Task: estimate the PET-OMat-S (machine-learned potential) result for scheelite-type scandium vanadate [I4$_1$/a] ((001) in-plane biaxial strain of -0.75%).
Answer: mean atomic volume 10.8 Å3/atom
As measured, unstrained ScVO4 (I41/amd) has a volume of 11.72 Å³/atom (diffraction).

Task: estimate the PBEsol result for GePd$_2$ [P4/nmm].
Answer: mean density of states in a window of roughly ±0.4 eV centred on E$_F$ 0.207 states/eV per atom and maximum zone-centre vibrational frequency of the computational cell 286.4 cm⁻¹

Task: estimate the PBEsol result for GeHfO$_8$Si$_2$ [Cmm2].
Answer: electron effective mass 0.43 m_0

Q: What does LDA give for GeSi$_2$ [I-4m2] (-1.2% [001] uniaxial strain)?
A: The energy relative to the unstrained structure is 1.059 meV/atom and the uniaxial tensile stress (negative in compression) is -1.342 GPa.